First-principles data

compound; symmetry; case; theory; remark; result; expt.
SiGe; P-3m1; under biaxial strain of +2.4% in the (11-20) plane; PET-OMat-S (machine-learned potential); -; lowest zone-center optical phonon frequency (negative if imaginary) 84.37 cm⁻¹; -
Cd7SeSTe5; Cm; on the lattice of Hg7SeSTe5; r2SCAN; -; "mean nearest-neighbor separation 2.733 Å; average distance from the Cd site to its 4 nearest neighbors 2.788 Å"; -
Sn2S3Se; Cm; under 1.5 GPa; LDA; doubtful; m_e* 0.30 m₀; -
SiGeC2; P-6m2; -2.25% biaxial strain parallel to (10-10), zero out-of-plane strain; rev-vdW-DF2; -; "energy difference ΔE with respect to the unstrained lattice 12.60 meV per atom; average of the two in-plane principal stresses (tension taken as positive) -6.126 GPa"; -
YSc2F9; Cmmm; -; PET-MAD-S 1.6 (machine-learned potential); -; E_form -4.3 eV/atom; -
B27 TiSi; -; ε_[001] = +2%, uniaxial; PBEsol; -; mean atomic volume 15 A^3/atom; -
In2GaAlS6; R3; -; PBEsol; -; elastic Debye temperature θ_D 334.2 K; -
ferroelectric LiNbO3; R3c; -; revPBE; -; mean atomic volume 11 A^3/atom; volume = 10.61 Å³/atom (293 K, diffraction)